Computed values

crystal, symmetry, functional, volume [Å³ per atom], measured
SnF, R-3m, vdW-DF-cx, 20.1, -
Zr2MgSc, Fm-3m, r2SCAN, 22.7, -
Ag3RhLu5La, P4mm, r2SCAN, 23.6, -
Li2SeCl6, P312, r2SCAN+rVV10, 21.1, -
Zr2Sc2OSe6, P-1, r2SCAN+rVV10, 23.7, -
LuLiSe2, P3m1, r2SCAN, 24.2, -
AlSeCl, Pnma, r2SCAN+rVV10, 25.7, -
Zr3Ac2O9, P-3c1, r2SCAN, 15.2, -
Pb2Tl4TbK, P4/mmm, r2SCAN, 29.0, -
RhPo2, Pa-3, r2SCAN, 25.6, -
Bi2HgLi3, P4/mmm, r2SCAN+rVV10, 21.4, -
SnMoTa2, P42/mmc, r2SCAN, 17.8, -
MgCaGeO4 olivine, -, HSE06, 12.8, -
Y2Ir2AlGe3, Immm, r2SCAN, 19.0, -
cadmium cyanamide, R-3m, r2SCAN+rVV10, 13.0, volume = 13.10 Å³/atom (diffraction)
TaH2, P63mc, r2SCAN, 7.7, -
CuCaTeI, P-3m1, HSE06+D3, 28.1, -
CuGaTe2, C222, r2SCAN+rVV10, 26.9, -
Zn44Ba5P10, Cmmm, r2SCAN, 17.2, -
BaAg2GeS4, I-42m, r2SCAN, 23.7, volume = 23.36 Å³/atom (diffraction)
NbTaO5, Cm, r2SCAN+D4, 13.8, -
Rb2SiTe3, C2/m, r2SCAN+rVV10, 40.2, -
Pb5Tl2F12, I4/mmm, r2SCAN+rVV10, 18.0, -
Rb2ZnSiTe4, C2, r2SCAN, 38.4, -
LiZrS2, R-3m, r2SCAN+rVV10, 17.4, -
Lu3IrSiTe2, R3m, r2SCAN, 24.4, -
YTiSi, P4/nmm, r2SCAN, 20.7, -
SnNiPa, F-43m, r2SCAN, 21.9, -
AuScGe, P63mc, r2SCAN, 18.6, volume = 18.34 Å³/atom (diffraction)
Rh2CaAs2, I4/mmm, r2SCAN, 18.1, -
InPo, Pm-3m, r2SCAN+rVV10, 30.4, -
LaCd2SbO6, Cm, HSE06, 13.5, -